Formula & Symmetry & Method & Remark & Result & observed \\
\hline
GaMo4S8 & F-43m & B3LYP & - & lattice constant a 9.923 Å & a = 9.73 Å (single crystal, X-ray diffraction) \\
orthorhombic osmium diboride & Pmmn, no. 59 & PBE0 & - & lattice constant a 2.853 Å; lattice constant b 4.668 Å; lattice constant c 4.071 Å & a = 2.872, b = 4.684, c = 4.076 Å (diffraction, on the paper's own axes) \\
LiAl(PO4)(OH) & P-1 & r²SCAN+D3 & - & lattice constant a 5.010 Å; lattice constant b 5.173 Å; lattice constant c 7.004 Å; cell angle α 106.56 degrees; cell angle β 109.35 degrees; cell angle γ 97.90 degrees & a = 5.18, b = 7.15, c = 5.04 Å (triclinic montebrasite, structure determination from earlier work, on the paper's own axes) \\
Pb2NbO2(SeO3)2Cl & P21 & PBE+D3 & D3 may have made this false & lattice constant a 8.612 Å; lattice constant b 5.449 Å; lattice constant c 10.783 Å; cell angle β 111.56 degrees & - \\